| Crystal | Space group | Case | expt. | Functional | Remark | Result |
|---|---|---|---|---|---|---|
| AgPt₇ | Fm3̄m | - | - | WC | - | mean density of states in a window of roughly ±0.2 eV centred on EF 1.347 states/eV per atom |
| Co₂S | Cmcm | - | - | rev-vdW-DF2 | - | mean density of states in a window of roughly ±0.2 eV centred on EF 1.034 states/eV per atom |
| Ni₂VGe | P2₁/m | - | - | r2SCAN | - | mean density of states in a window of roughly ±0.2 eV centred on EF 0.675 states/eV per atom |
| C15 Co₂Nb | - | - | Young's modulus = 290 GPa (nanoindentation) | HSE06 | - | mean density of states in a window of roughly ±0.2 eV centred on EF 0.883 states/eV per atom; GH 120.4 GPa; Hill-averaged Young's modulus 311.9 GPa; c11 405.6 GPa; c12 178.1 GPa; c44 125.0 GPa |
| V₂Nb₂B₃ | C2/m | lattice parameters set to Nb₂V₂C₃ values | - | r2SCAN | - | mean density of states in a window of roughly ±0.2 eV centred on EF 0.366 states/eV per atom |
| TiPt2Al | Fm-3m | - | - | GW (G0W0@PBEsol) | - | mean density of states in a window of roughly ±0.2 eV centred on EF 0.685 states/eV per atom; ⟨vF⟩ 4.696 10⁵ m/s |
| Fe₂SrSe₄ | I4/m | biaxially strained by +1.6% in the (001) plane | - | r2SCAN | - | mean density of states in a window of roughly ±0.2 eV centred on EF 0.477 states/eV per atom; spin polarisation in the vicinity of the Fermi level 85.05 %; maximum site-projected spin moment 2.841 μ_B |
| Ni₂GdP₂ | I4/mmm | - | - | HSE06 | - | mean density of states in a window of roughly ±0.2 eV centred on EF 0.218 states/eV per atom; spin polarisation in the vicinity of the Fermi level 6.21 %; maximum site-projected spin moment 6.886 μ_B |
| ZrAuCuIn | F-43m | - | - | WC | - | mean density of states in a window of roughly ±0.2 eV centred on EF 0.368 states/eV per atom |
| Al₄CuCo₂Ru | I4/mmm | biaxially strained by +0.75% in the (001) plane | - | r2SCAN | - | mean density of states in a window of roughly ±0.2 eV centred on EF 0.355 states/eV per atom; strain energy 1.093 meV per atom; average in-plane normal stress (+ tensile, − compressive) 1.670 GPa |
| AuTiB | P3̄m1 | - | - | PBEsol | - | mean density of states in a window of roughly ±0.2 eV centred on EF 0.416 states/eV per atom |
| WTl₂Br₆ | Fm3̄m | - | - | SCAN | - | mean density of states in a window of roughly ±0.2 eV centred on EF 1.122 states/eV per atom |
| Ti₈W | I4/mmm | - | - | PBEsol | - | mean density of states in a window of roughly ±0.2 eV centred on EF 1.949 states/eV per atom |
| VS₂ | R3m | at 0.5 GPa | - | r2SCAN+D3(BJ) | - | mean density of states in a window of roughly ±0.2 eV centred on EF 0.250 states/eV per atom; ⟨vF⟩ 1.506 10⁵ m/s; spin polarisation in the vicinity of the Fermi level -71.17 %; maximum site-projected spin moment 1.000 μ_B |
| Al₅Ru₃Ti | Imm2 | at 5 GPa | - | LDA | - | mean density of states in a window of roughly ±0.2 eV centred on EF 0.430 states/eV per atom |
| CoGaAl | P42/mmc | +2% uniaxial strain along [001] | - | HSE06 | - | mean density of states in a window of roughly ±0.2 eV centred on EF 0.318 states/eV per atom |
| InCo₂MnN | P4/mmm | -1.6% strain applied along the [001] axis | - | PBEsol | - | mean density of states in a window of roughly ±0.2 eV centred on EF 1.169 states/eV per atom; spin polarisation in the vicinity of the Fermi level -23.66 %; maximum site-projected spin moment 1.661 μ_B; magnetocrystalline anisotropy energy (positive for an easy axis) 0.019 meV per atom; magnetocrystalline anisotropy energy density (positive for an easy axis) 0.275 MJ/m³; orbital magnetic moment of the most magnetic element 0.039 μ_B |
| NbHfS₃Te | P3m1 | - | - | LDA | doubtful | mean density of states in a window of roughly ±0.2 eV centred on EF 0.568 states/eV per atom |
| SnAgZr | I4/mmm | - | - | r2SCAN | - | mean density of states in a window of roughly ±0.2 eV centred on EF 0.298 states/eV per atom |
| W₇Nb₂ | P3̄m1 | - | - | LDA (VWN) | doubtful | mean density of states in a window of roughly ±0.2 eV centred on EF 0.416 states/eV per atom |
| PtNiFe₂ | P4/mmm | - | - | SCAN+rVV10 | - | mean density of states in a window of roughly ±0.2 eV centred on EF 0.586 states/eV per atom; ⟨vF⟩ 5.064 10⁵ m/s; spin polarisation in the vicinity of the Fermi level -51.96 %; maximum site-projected spin moment 3.039 μ_B |
| Cu₃Ti₂ | P4/nmm | biaxially strained by +1.2% in the (001) plane | - | HSE06 | - | mean density of states in a window of roughly ±0.2 eV centred on EF 0.296 states/eV per atom; spin polarisation in the vicinity of the Fermi level -2.52 %; maximum site-projected spin moment 0.459 μ_B; strain energy 2.725 meV per atom; average in-plane normal stress (+ tensile, − compressive) 2.552 GPa |
| AuHfF₆ | Fm3̄m | - | - | r2SCAN | - | mean density of states in a window of roughly ±0.2 eV centred on EF 0.742 states/eV per atom |
| LuCo | R-3m | - | - | LDA | - | mean density of states in a window of roughly ±0.2 eV centred on EF 1.128 states/eV per atom; ⟨vF⟩ 3.409 10⁵ m/s; spin polarisation in the vicinity of the Fermi level -27.50 %; maximum site-projected spin moment 0.673 μ_B |
| GdH₃ | P6₃/mmc | biaxially strained by -1% in the (0001) plane | - | HSE06 | - | mean density of states in a window of roughly ±0.2 eV centred on EF 0.016 states/eV per atom; maximum site-projected spin moment 6.863 μ_B |
| Si₇C | Pm | at 2.5 GPa | - | PBEsol | - | mean density of states in a window of roughly ±0.2 eV centred on EF 0.101 states/eV per atom |
| Ni₆RhCr | Fmmm | - | - | PBEsol | - | mean density of states in a window of roughly ±0.2 eV centred on EF 1.421 states/eV per atom; maximum site-projected spin moment 1.091 μ_B |
| Na2ScTiO4 | P2/m | on the lattice of Na2ScCrO4 | - | PBEsol | - | mean density of states in a window of roughly ±0.2 eV centred on EF 0.377 states/eV per atom; spin polarisation in the vicinity of the Fermi level 55.26 %; maximum site-projected spin moment 0.642 μ_B |
| CuTiSc | Cmmm | - | - | r2SCAN | - | mean density of states in a window of roughly ±0.2 eV centred on EF 1.101 states/eV per atom; spin polarisation in the vicinity of the Fermi level -42.98 %; maximum site-projected spin moment 0.546 μ_B |
| InNiLa₂Mg | P4/mmm | - | - | LDA | - | mean density of states in a window of roughly ±0.2 eV centred on EF 0.814 states/eV per atom |
| Fe₆BSi₂ | P6̄2m | (0001) biaxial strain, ε∥ = +3%, ε⊥ = 0 | - | PBEsol | - | mean density of states in a window of roughly ±0.2 eV centred on EF 0.571 states/eV per atom; spin polarisation in the vicinity of the Fermi level -38.92 %; maximum site-projected spin moment 2.223 μ_B; strain energy 29.52 meV per atom; average in-plane normal stress (+ tensile, − compressive) 14.06 GPa |
| FeAlGe | I4mm | - | - | r2SCAN | - | mean density of states in a window of roughly ±0.2 eV centred on EF 0.190 states/eV per atom; ⟨vF⟩ 5.492 10⁵ m/s; spin polarisation in the vicinity of the Fermi level 99.99 %; GH 89.14 GPa; Hill-averaged Young's modulus 223.6 GPa; maximum site-projected spin moment 1.315 μ_B |